Calculated properties

DFT (PBE) gives NaAg3Li4Se4 (space group P-43m) a directionally averaged hole effective mass (harmonic mean) of 0.304 m_e, a shear modulus (VRH average) of 15.32 GPa, an aggregate Young's modulus Y (VRH) of 40.84 GPa, a largest normal-mode wavenumber at the simulation cell's Brillouin-zone center of 298.6 cm⁻¹ and an excess enthalpy over a mechanical mixture of F-43m NaLiSe and F-43m AgLiSe of 5.606 meV per atom.
DFT (PBEsol) gives a neutral S vacancy (VS) (site 1 of 5) in Cd4MnS5 (space group Cm) (30-atom supercell) a total spin magnetic moment of the cell of 15 μ_B and a maximum spin magnetic moment on a single atom of 4.200 μ_B.
In the lab, bulk AlSb (F-43m) shows a smallest direct gap of 2.3 eV (300 K). HSE06@PBE predicts that the (11-20) surface of wurtzite aluminum antimonide (space group P63mc) (slab thickness = 13.1 Å) has a calculated lowest direct bandgap of 1.720 eV.
DFT (PBE) predicts that CdZn2Se3 (space group P3m1) has a mean atomic volume of 26 Å³ per atom.
DFT (PBE) predicts that the (110) surface of Fe3Co2Pt (space group P4/mmm) (5.9 Å film) has a DOS within ~0.2 eV of EF of 0.895 states/eV per atom, a spin polarization near the Fermi level of -66.63 % and a maximum spin magnetic moment on a single atom of 2.994 μ_B.
DFT (PBE) gives Ga incorporated on the Al sublattice (GaAl) in Sc2InAlN4 (space group C2/m) (1 out of 4) a calculated widest DOS gap near the Fermi level EF of 1.663 eV and a calculated energy separation between the highest filled and lowest empty states of 1.663 eV.
r2SCAN meta-GGA gives HfSSe (space group P3m1) (remark: doubtful: it includes the strain energy of another functional's geometry) an E_form of -1.7 eV atom⁻¹.
EAM (force field) predicts that the (110) surface of FeCoPd2 (space group Pmmm) (slab thickness = 8.8 Å) has a surface energy of 1.6 J m-2.
DFT (PBEsol) gives Hf incorporated on the Ti sublattice (HfTi) in Ti2PbC MAX phase (1 out of 16) a substitution energy E_sub of 0.0 eV.
DFT (PBE) gives a neutral As vacancy (VAs) (site 4 of 4) in ordered GaP0.2As0.8 (space group Cm) (30-atom supercell) (remark: doubtful) a total spin magnetic moment of the cell of 0.107 μ_B and a maximum spin magnetic moment on a single atom of 0.015 μ_B.
HSE06@PBE predicts that the (11-20) surface of GeSi3 (space group R3m) (3.9 Å film, hydrogen-capped) has an E_vac − E_CBM of 2.6 eV.
DFT (PBE) gives vanadium incorporated on the W sublattice in a sheet of ordered W0.5Mo0.5S2 (1 out of 6) a workfunction of 5.8 eV.
Experiment gives YTaO4 (P2/c) a volume of 12.22 Å³/atom (diffraction). DFT (PBE) predicts that YTaO4 (space group F222) has a mean atomic volume of 15 Å³ per atom.
DFT (PBEsol) gives the (11-20) surface of AgAl (space group R-3m) (5.8 Å film) a DOS within ~0.2 eV of EF of 0.318 states/eV per atom.
optB88-vdW predicts that a 2D form of HfZrTaSe6 (space group Cm) (1 ML) has a DOS within ~0.2 eV of EF of 0.318 states/eV per atom.
Measurements on SiO2 (P3121) find a volume of 13.03 Å³/atom (diffraction). Vashishta (force field) gives low quartz (silica) a mean atomic volume of 13 Å³ per atom.
PBEsol+D3(BJ) predicts that the (110) surface of Na4H3F (space group P4/mmm) (slab thickness = 7.1 Å) has a calculated lowest direct bandgap of 3.525 eV.
DFT (PBE) gives NbW2MoS8 (space group Pmm2) a DOS within ~0.4 eV of EF of 0.239 states/eV per atom.
Experimentally, WS2 (P63/mmc) has a formation enthalpy of -259.4 kJ/mol, or -0.8962 eV/atom (C7, 298.15 K). PET-OMat-S (machine-learned potential) gives WS2 (tungsten disulfide) (space group P63/mmc) (remark: doubtful: it includes the strain energy of another functional's geometry) an E_form of -0.8 eV atom⁻¹.
DFT (PBEsol) gives the (110) surface of Mn2PdNi (space group P4/mmm) (8.1 Å film) a workfunction of 4.6 eV.
HSE06@PBE gives GeSi2N4 (space group Pm) a calculated widest DOS gap near the Fermi level EF of 5.215 eV and a calculated energy separation between the highest filled and lowest empty states of 5.215 eV.
DFT (PBE) predicts that Si2CGe (space group P3m1) has a DOS within ~0.2 eV of EF of 0.242 states/eV per atom.
DFT (PBEsol) gives ordered Sn1.5Si5.5C (space group Cm) a volumetric mass density of 3.700 g/cc, a mean nearest-neighbor separation of 2.181 Å, an a-axis length of 26.09 Å, a b-axis length of 3.690 Å, a unit cell dimension c of 6.642 Å and a lattice parameter β (conventional cell) of 104.7 °.
r2SCAN meta-GGA predicts that Ag substituting for Pt in YPtBi (space group F-43m) (1 in 8) has an a-axis length of 6.736 Å, a mean distance between the dopant and its 8 nearest neighbours of 2.966 Å and a ΔV_atom/V_atom of 1.375 %.
optB88-vdW predicts that the (100) surface of CoNiCu (space group Imm2) (slab thickness = 4.9 Å) (remark: doubtful: it includes the strain energy of another functional's geometry) has a surface energy of 2.6 J m-2.
rev-vdW-DF2 predicts that Ta substituting for W (next to 6 Te) in WSeTe (space group P-6m2) (25% Ta) (remark: doubtful: the moment doesn't fit the electron count, so bands are partly filled on this k-mesh) has a total spin magnetic moment of the cell of 0.755 μ_B and a maximum spin magnetic moment on a single atom of 0.263 μ_B.
SCAN predicts that N incorporated on the O sublattice (NO) (3-fold site) in ferroelectric orthorhombic hafnium oxide (12.5% N doping) has a total spin magnetic moment of the cell of 1 μ_B and a maximum spin magnetic moment on a single atom of 0.564 μ_B.
Experimentally, Fe2B (I4/mcm) has a saturation moment per atom of 1.27 μB (0 K, absolute saturation). DFT-LDA gives tetragonal diiron boride (space group I4/mcm) a net magnetization of 0.9 Bohr magnetons per atom.
DFT-LDA predicts that W substituting for Ti (site 2 of 2) in HfTi3N4 (space group R-3m) (1 in 12) (remark: doubtful: it includes the strain energy of another functional's geometry) has a substitution energy E_sub of 3.5 eV.
HSEsol gives NbAs2 (space group C2/m) (remark: doubtful: the gap is so narrow that the bands may be crossed or inverted) a calculated lowest direct bandgap of 0.381 eV.
Experimentally, bulk In2O3 (corundum (α), R-3c) has an optical gap of 3.7 eV. HSE06@PBE gives the (0001) surface of rh-indium oxide (slab thickness = 12.3 Å) a calculated bandgap energy of 2.6 eV.
DFT (PBE) gives the (10-10) surface of CaAgP (space group P-62m) (slab thickness = 12.2 Å) a mean nearest-neighbor separation of 2.715 Å, a film thickness t from the outermost nuclear positions of 11.06 Å and a closest atom–atom distance of 2.578 Å.